Computed values

When wurtzite-derived Zn2PN3 is calculated with r2SCAN0, the computed least direct gap is 6.13 eV.

We ran DD-RSH-CAM with spin-orbit coupling on rhombohedral CsGeI3 (structure from r2SCAN with the rVV10 vdW correction) and found that its computed least direct gap is 1.23 eV. In experiments on CsGeI3 (R3m), the band gap is 1.63 eV.

We ran optB86b-vdW on CdI2-type MnI2 and found that its computed least direct gap is 1.48 eV. Experiment gives MnI2 (P-3m1) a band gap of 4.4 eV (film, 1 layer, scanning tunnelling microscopy and spectroscopy).

When copper iron selenide (CuFeSe2) (P-42m) is calculated with HSE06+D3 (remark: D3 may have made this false), the computed least direct gap is 1.61 eV.

We ran RPBE on Tl3AsSe3 (R3m) (remark: it relaxed far from the starting structure) and found that its computed least direct gap is 1.73 eV. Experimentally, it has a band gap of 1.3 eV.

When CdSiO3 (P21/c) is calculated with revPBE+D3, the computed least direct gap is 2.84 eV. As measured, it has a band gap of 5.1 eV (powder, 10 K, synchrotron UV-VUV luminescence excitation edge).

We ran DFT (PBEsol) on α-CdSO4 and found that its computed least direct gap is 3.52 eV.

We ran PBE+U on strontium chromium oxide (Sr3Cr2O8) (R-3m) and found that its computed least direct gap is 0.61 eV.

We ran DD-r2SCANH with spin-orbit coupling on thallium lead iodide (TlPbI3) (Cmcm) (structure from r2SCAN with the rVV10 vdW correction) and found that its computed least direct gap is 2.41 eV. Experiment gives it a band gap of 2.23 eV (powder, 295 K, diffuse reflectance).

We ran r2SCAN0 on t-ZrO2 and found that its computed least direct gap is 7.02 eV. In experiments on ZrO2 (tetragonal, P42/nmc), the smallest direct gap is 5.87 eV (film, nanostructure, 5 nm layers in Al2O3 nanolaminate, Al2O3 absorption subtracted, optical transmission and reflection).

When chalcopyrite CdSiAs2 (at the r2SCAN geometry) is calculated with QSGW, the computed least direct gap is 1.71 eV. Measurements on it find a band gap of 1.55 eV (chalcopyrite, 298 K, direct).

We ran r2SCANh on bismuth manganese telluride (Bi2MnTe4) (R-3m) and found that its computed least direct gap is 1.56 eV. Measurements on it find a band gap of 0.17 eV (single crystal, 30 K, infrared interband onset).

We ran r2SCANh on GdFeO3-type BaZrS3 and found that its computed least direct gap is 1.88 eV. In the lab, it shows a band gap of 1.78 eV (powder, diffuse reflectance).

We ran r2SCAN+D4 on rhombohedral InSe and found that its computed least direct gap is 0.84 eV. When InSe (R3m) is measured, the smallest direct gap is 1.35 eV (rhombohedral).

We ran B3LYP on alpha-KNO3 and found that its computed least direct gap is 5.28 eV.

We ran optB88-vdW on Na3Sn2ClF6 (R-3c) and found that its computed least direct gap is 3.45 eV.

We ran DFT (PBE) on Ag2MoI4O14 (C2/c) and found that its computed least direct gap is 1.95 eV.

We ran PBE0 on Li2EuGeS4 (I-42m) (at the r2SCAN geometry) and found that its computed least direct gap is 2.92 eV.

When carlinite (Tl2S) (structure from r2SCAN with the rVV10 vdW correction) is calculated with G₀W₀@PBE, the computed least direct gap is 1.54 eV. In experiments on Tl2S (R3), the band gap is 1.12 eV (anti-CdI2-type superstructure, optical absorption).

We ran G₀W₀@HSE06 on tetragonal TlSe (I4/mcm) (structure from r2SCAN with the rVV10 vdW correction) and found that its computed least direct gap is 1.44 eV. As measured, it has a smallest direct gap of 1.05 eV (along c, polarised optical measurement).

We ran QSGW on zinc arsenide (ZnAs) (Pbca) (at the r2SCAN geometry) and found that its computed least direct gap is 1.47 eV.

We ran HSE06 hybrid DFT on lead bismuth vanadium oxide (Pb3BiV3O12) (Cc) and found that its computed least direct gap is 3.98 eV.

When spinel ZnSc2S4 is calculated with HSE06 hybrid DFT, the computed least direct gap is 1.59 eV. In experiments on ZnSc2S4 (Fd-3m), the band gap is 2.07 eV (powder, diffuse reflectance).

We ran PBE+D3 on baghdadite (Ca3ZrSi2O9) and found that its computed least direct gap is 4.72 eV.